First-principles data

SnRh2Fe in #139 by revTPSS (remark: not the ground state) => total magnetic moment per atom 0.0 μB/atom; vs expt.: saturation moment per atom = 0.925 μB (tetragonally distorted Heusler, 4.2 K)
AlPd2V in #225, cell parameters taken from VNi2Al by BLYP => total magnetic moment per atom 0.4 μB/atom
D019 SnFe3 in #194, ε_[1-100] = -0.5%, uniaxial by PBEsol => total magnetic moment per atom 1.6 μB/atom; vs expt.: SnFe3 (P63/mmc): net moment = 1.7 μB/atom (at 2 K, by SQUID magnetometry, on a single crystal)
L10 NiFe in P4/mmm, +3% uniaxial strain along [100] by r²SCAN+SOC => total magnetic moment per atom 1.8 μB/atom; vs expt.: unstrained Fe0.5Ni0.5 (alloy, Fm-3m): saturation moment per atom = 1.56 μB (single crystal, 300 K, disordered, volume magnetization)
HgZnCo2Pt8 in #139 by vdW-DF2 => total magnetic moment per atom 0.4 μB/atom
Mn2HfO6 in #162 by PBEsol (remark: not the ground state) => total magnetic moment per atom 0.7 μB/atom
V2WTaS8 in #25, ε_biax = +0.8% in the (010) plane by HSEsol => total magnetic moment per atom 0.2 μB/atom
SnMnCa in #129 by optB88-vdW => total magnetic moment per atom 0.0 μB/atom
manganese dioxide (MnO2) in #58 by OFR2 => total magnetic moment per atom 0.0 μB/atom
MoNbSeTe3 in #156, ε_biax = -3% in the (0001) plane by r²SCAN+rVV10 (remark: doubtful: two programs disagree under rVV10) => total magnetic moment per atom 0.1 μB/atom
Co4Zn in I4/m by LDA => total magnetic moment per atom 1.1 μB/atom
Ag3Ti2 in #12 by PBEsol (remark: doubtful: two programs disagree under PBEsol) => total magnetic moment per atom 0.4 μB/atom
MnCa2O3 in #71 by BEEF-vdW => total magnetic moment per atom 0.6 μB/atom
L21 AlCo2Ta, ε_[110] = -1.5%, uniaxial by PBEsol => total magnetic moment per atom 0.5 μB/atom; vs expt.: unstrained AlCo2Ta (L2_1, Fm-3m): saturation moment per atom = 0.375 μB
InCo2Hf in #225 by MS2 => total magnetic moment per atom 0.3 μB/atom
NiRbAsF6 in #143 by optPBE-vdW => total magnetic moment per atom 0.2 μB/atom
Ni7Ge in #225, ε_biax = +3.6% in the (001) plane by r²SCAN+SOC => total magnetic moment per atom 0.5 μB/atom
Al2CoIr in #225, cell parameters taken from IrRhAl2 by HSE06 => total magnetic moment per atom 0.2 μB/atom
RhVSb in #216 by HSE06 => total magnetic moment per atom 0.5 μB/atom
FeAuF6 in R-3, +0.8% biaxial strain in the (10-10) plane by PBEsol => total magnetic moment per atom 0.4 μB/atom
VLa2CdO6 in #148, cell parameters taken from MgLa2VO6 by PBEsol+U => total magnetic moment per atom 0.1 μB/atom
AlNiRuMn in #216 by r2SCAN => total magnetic moment per atom 1.0 μB/atom
OsMn2Si in #47 by PBEsol (remark: doubtful) => total magnetic moment per atom 0.5 μB/atom
CrPb4 in Im-3m by PBEsol (remark: not the ground state) => total magnetic moment per atom 0.7 μB/atom